First-principles data

rhombohedral Mn₃TeO₆ (R3̄, no. 148), -1.5% biaxial strain in the (11-20) plane by PBEsol (remark: not the ground state) → atomic volume 11.8 Å3/atom [experimental value: unstrained Mn3TeO6 (R-3): volume = 12.11 Å³/atom (293 K, diffraction)]
orthorhombic CoNiGeSi (Pmm2, no. 25) by SCAN → density of states N(E) averaged over approximately EF ± 0.2 eV 0.492 states/eV per atom, ⟨vF⟩ 3.239 10⁵ m/s
orthorhombic ZnBi (Pbca, no. 61), +4.5% biaxial strain in the (001) plane by PBEsol → atomic volume 27.4 Å3/atom [experimental value: unstrained ZnBi (P63mc): volume = 33.44 Å³/atom (diffraction)]
trigonal WHfS₄ (P3m1, no. 156) by r²SCAN+rVV10 → density of states N(E) averaged over approximately EF ± 0.2 eV 0.251 states/eV per atom
rhombohedral TaSiC₂ (R3m, no. 160) by LDA → density of states N(E) averaged over approximately EF ± 0.2 eV 0.392 states/eV per atom, ⟨vF⟩ 3.698 10⁵ m/s
orthorhombic YReOs₂Si₂ (Cmmm, no. 65), at 1.5 GPa by PBE → longest Os–neighbour distance in the first coordination sphere 2.779 Å, volume strain εV -0.688 %
ErNiGe (Pnma) by PBE → a-axis lattice constant 6.842 Å, unit-cell edge length b 4.210 Å, unit-cell edge length c 7.230 Å
trigonal CdZn₃S₃Se (P3m1, no. 156), +1.5% biaxial strain in the (0001) plane by PET-OMat-S (machine-learned potential) → elastic strain energy 3.650 meV atom⁻¹, half-trace of the in-plane stress tensor (compression negative) 1.689 GPa
B2 RuZr (Pm3̄m, no. 221) by r²SCAN → atomic volume 17.3 Å3/atom [experimental value: volume = 17.21 Å³/atom (diffraction)]
monoclinic MnNiP₂S₆ (C2, no. 5), -1.2% biaxial strain in the (001) plane by rev-vdW-DF2 → net magnetic moment μ 0.30 μ_B/atom
cubic Pb₂HfTiO₆ (Fm3̄m, no. 225) by HSE06 (remark: doubtful: the step to a band edge, which was taken from another method's bands, may not hold here) → calculated bandgap 3.95 eV
trigonal Ga₃AlN₂P₂ (P3m1, no. 156) by PBEsol → a-axis lattice constant 3.502 Å, unit-cell edge length c 11.66 Å, calculated density 4.375 g/cm3, mean nearest-neighbour (NN) spacing 2.049 Å, minimum first-shell distance around P 2.255 Å, longest P–neighbour distance in the first coordination sphere 2.349 Å
hexagonal B₂NP (P6̄m2, no. 187), at 6 GPa by r²SCAN+rVV10 → CBM effective mass 0.11 mₑ
Ca3AsPO8 (R3m), +3% uniaxial strain along [11-20], other dimensions held by PBEsol → elastic strain energy 3.764 meV atom⁻¹, uniaxial stress (tension positive) 3.787 GPa
trigonal Hg₂SeTe (P3m1, no. 156) by PBEsol → atomic volume 31.7 Å3/atom
monoclinic Mo₃ReS₆Se₂ (Cm, no. 8), +3% shear strain between [100] and [010] by rVV10 → density of states N(E) averaged over approximately EF ± 0.4 eV 0.290 states/eV per atom, elastic strain energy 0.909 meV atom⁻¹, shear stress τ 0.494 GPa